First-principles data

crystal & symmetry & case & functional & calculated band gap [eV] & measured \\
\hline
indium monosulfide & - & 2D form, bilayer, parallel stacking, S over In & LDA & 1.21 & - \\
gallium oxide & Cmc2₁, no. 36 & - & HSE & 4.32 & Ga2O3 (monoclinic, C2/m): band gap = 4.9 eV \\
vacancy-ordered double perovskite cesium hexachlorostannate & Fm3̄m, no. 225 & - & GW (G₀W₀@PBE) & 5.15 & band gap = 3.9 eV (vacancy-ordered double perovskite) \\
niobium nitride & I4₁md, no. 109 & - & HSE06@PBE & 0.91 & NbN (Fm-3m): band gap = 0 eV (a metal, no gap) \\
TiSnO₄ & P4̄2₁m, no. 113 & 2/2 SL & GW (G₀W₀@PBE) & 3.17 & - \\
InBN₂ & P3m1, no. 156 & - & HSE06@PBE & 1.88 & - \\
In₂AlGaAs₂P₂ & Pmm2, no. 25 & 2/2 SL & HSE06@PBE & 1.42 & - \\
indium monotelluride & - & 2D form, bilayer, parallel stacking, Te over In & PBE+D3(BJ) & 1.01 & - \\
ScNbO4 & Cmmm & - & GGA-PBE & 2.11 & ScNbO4 (monoclinic wolframite-type, P2/c): band gap = 4.8 eV (powder, UV-vis diffuse reflectance) \\
CeLaTa₂SeS & P4mm, no. 99 & 1/1 SL & MS2 & 0.00 & - \\
HfTiSi₂C₄ & P3m1, no. 156 & 2/2 SL & rev-vdW-DF2 & 0.99 & - \\
YRhAs & I41md & - & r²SCAN & 0.00 & - \\